[HSEsol] α-Sn2Hg3K2S8: computed least direct gap = 2.91 eV
[DFT (PBE)] inverse spinel magnesium ferrite (Imma) (remark: in the model cell's axes, which needn't be the real crystal's): elastic constant C11 = 248 GPa, elastic constant C12 = 94.1 GPa, elastic constant C13 = 108 GPa, elastic constant C33 = 228 GPa, elastic constant C44 = 87.3 GPa, elastic constant C66 = 53.1 GPa
[PBE+D3] rock salt lithium fluoride (remark: without LO-TO splitting): top optical phonon = 309 cm⁻¹ [lab value: highest zone-centre phonon 305.2 cm⁻¹]
[r2SCAN meta-GGA] rock salt rubidium chloride: cohesive energy = 3.23 eV per atom [lab value: cohesive energy 151.6 kcal/mol]
[r2SCAN meta-GGA] SbTeI (antimony telluroiodide) (C2/m): computed band gap = 1.00 eV [lab value: SbTeI (phase not stated): optical gap 1.28 eV (in the basal plane, E perpendicular to c)]
[AM05] HgF (mercurous fluoride) (I4/mmm): volume = 19.5 Å³ per atom [lab value: volume 18.25 Å³/atom (diffraction)]
[r2SCAN+D3] wolframite-type magnesium molybdate (remark: of the electrons alone, at long wavelengths): refractive index = 2.12, birefringence = 0.261 [lab value: MgMoO4 (C2/m): refractive index 1.83 (powder, at 589 nm, middle principal value, grain immersion in white light)]
[PBE+U] layered VLiO2: volume = 9.2 Å³ per atom
[DFT (PBE)] Bi4GeTe7 (P-3m1): energy of formation = -0.21 eV per atom [lab value: formation enthalpy -191 kJ/mol, or -0.165 eV/atom (quantitative DTA)]
[HSE06+D3] Mo3Zn2O8 (P6_3mc): computed least direct gap = 3.00 eV [lab value: smallest direct gap 1.9 eV (single crystal, photoelectrochemical photocurrent spectrum)]
[r2SCANh] 1T-germanium diiodide: energy of formation = -0.31 eV per atom [lab value: formation enthalpy -0.2689 eV/atom (powder, 298 K, solution calorimetry)]
[rVV10] Cs2CuCl4 (Pnma): lattice constant a = 9.697 Å, lattice constant b = 7.499 Å, lattice constant c = 12.229 Å [lab value: a = 9.76, b = 7.609, c = 12.397 Å (diffraction, on the paper's own axes)]